Computed values

According to PET-OMAD-S (machine-learned potential), CuPt-type In₀.₅Al₀.₅P has a B_0 of 73 GPa. According to optB88-vdW, Hf₂N₂O (C2/m) has a calculated E_g^dir of 2.261 eV. According to PBE+D3(BJ), Ga₂AlInO₆ (Cm) has a calculated energy band gap of 1.99 eV. According to revPBE+D3, a sheet of Hg3AsSe4I (P63mc) (1 layer) (remark: doubtful) has an ionization energy of 5.54 eV. At the DFT (PBEsol) level, the (010) surface of PdNiSi2 (Pmn21) (16.1 Å film) shows a near-Fermi-level density of states (DOS, window half-width ≈ 0.2 eV) of 0.399 states/eV per atom. At the DFT (PBE) level, a (0 0 1) slab of AlNb₄Te₈ (F-43m) (5.6 Å thick film) shows a mean nearest-neighbour distance of 2.732 Å, a height difference between the highest and lowest nuclei in the film of 3.769 Å and a shortest interatomic distance of 2.684 Å. At the PBE0@PBE level, cubic potassium hexafluorosilicate (Fm-3m) shows a calculated energy band gap of 10.59 eV. Measurements on K2SiF6 (Fm-3m) find an optical gap of 9.6 eV (powder, 7.3 K, exciton peak in synchrotron VUV luminescence excitation spectrum). At the DFT (PBEsol) level, a sheet of Al3In2GaTe3Se3 (remark: doubtful) shows an E_vac − E_CBM of 3.58 eV. At the RPBE level, a two-dimensional crystal of BiSbTa₂Se₈ (remark: doubtful: it includes the strain energy of another functional's geometry) shows a mixing energy relative to isostructural SbTaSe₄ and BiTaSe₄ sheets of 0.515 meV atom⁻¹. At the r2SCAN meta-GGA level, a (0 1 0) slab of TiGeSi (Imm2) (8.7 Å thick film) shows a calculated energy band gap of 0.00 eV. At the r2SCAN meta-GGA level, a (10-10) slab of GaAl₅N₆ (P31m) (4.7 Å thick film) shows an E_vac − E_CBM of 3.11 eV. At the DFT (PBEsol) level, K2Na3CuSb2 (R3m) shows a volume of 29.2 Å^3/atom. According to DFT (PBEsol), In3Ga3AsP2Sb3 (Pm) has a calculated energy band gap of 0.00 eV. According to SevenNet-0 (machine-learned potential), Ga₃AlIn₂Sc₂O₁₂ (R3) has a G_H of 66.63 GPa, a Young's modulus (Voigt–Reuss–Hill average) of 176.0 GPa, an elastic stiffness constant C11 of 294.7 GPa, an elastic stiffness constant C12 of 148.9 GPa, an elastic stiffness constant C13 of 98.61 GPa and an elastic stiffness constant C33 of 220.8 GPa. According to AM05, a (11-20) slab of MoNaSO (R3m) (4.6 Å thick film) has a workfunction of 2.56 eV. According to DFT (PBE), SnZr₂Hf₃ (Pmm2) has a near-Fermi-level density of states (DOS, window half-width ≈ 0.4 eV) of 0.901 states/eV per atom. According to DFT-LDA, a Hf substitutional on Zr (Hf_Zr) in calcium zirconate (CaZrO₃) (P3m1) (biaxially strained by +2% in the ordered crystal's own (0001) plane, 1 out of 6) (remark: doubtful) has an average distance from the dopant site to its 4 nearest neighbors of 2.053 Å. According to HSE06@PBE, a (11-20) slab of ordered K₀.₅Na₀.₅F (R-3m) (8.7 Å thick film) has a calculated energy band gap of 6.76 eV. According to DFT (PBEsol), ZnRbBr₃ (P6₃/mmc) has a mass per unit volume of 4.399 g/cc, a mean nearest-neighbour distance of 2.816 Å, a length of lattice vector a of 7.346 Å, a unit-cell parameter c of 6.310 Å and a mean Rb–neighbor distance (12 nearest neighbors) of 3.752 Å. At the BLYP level, Pb₄S₂SeTe (R3m) shows a calculated energy band gap of 0.70 eV. At the rVV10 level, Mo₃W₂S₃Se₇ (Cm) shows a ΔE_f of -0.66 eV per atom. According to DFT (PBE), a neutral Sn vacancy in SnGe5Si2 (P3m1) (32-atom cell) has a near-Fermi-level density of states (DOS, window half-width ≈ 0.4 eV) of 0.241 states/eV per atom. According to DFT (PBEsol), a (11-20) slab of NiCoSi₄ (R-3m) (7.5 Å thick film) has a near-Fermi-level density of states (DOS, window half-width ≈ 0.2 eV) of 0.386 states/eV per atom. At the DFT (PBE) level, Sc₂GaInO₆ (Cm) shows a directionally averaged hole effective mass (harmonic mean) of 4.180 m0. At the DFT (PBE) level, Al₂ScYO₆ (R32) shows a volume of 10.0 Å^3/atom. According to HSE06@PBE, a two-dimensional crystal of yttrium chloride (YCl₃) (C2/m) (1L nanosheet) has an ionization energy of 9.36 eV. At the PET-OMat-S (machine-learned potential) level, a (1 0 0) slab of NiTiSi₂ (Pmn2₁) (3.8 Å thick film) shows a surface energy of 1.43 J/m^2. At the DFT (PBE) level, Si3C2Ge (I-4m2) (remark: without LO-TO splitting) shows a maximum zone-center phonon frequency (no LO-TO splitting) of 717 1/cm. According to PET-OMAD-S (machine-learned potential), AgAs2 (Pnnm) (remark: doubtful: it relaxed to a cell whose proportions differ from the given one's by over 8%) has a volume of 20.7 Å^3/atom. According to DFT (PBE), a (100) slab of CsCNS (~8 Å thick) has a length of lattice vector a of 6.573 Å, a b of 8.503 Å, a mean nearest-neighbour distance of 1.806 Å and an out-of-plane distance between the outermost atoms of 7.537 Å. According to DFT (PBE), Ni₄HfAs₂ (P4₂/mnm) has a length of lattice vector a of 7.065 Å, a unit-cell parameter c of 3.760 Å, a mass per unit volume of 9.964 g/cc, a mean nearest-neighbour distance of 2.415 Å and a shortest interatomic distance of 2.346 Å. At the DFT (PBEsol) level, a (100) film of GeTe (about 12 Å thick, with Cd for the outermost Ge) shows a workfunction of 4.68 eV.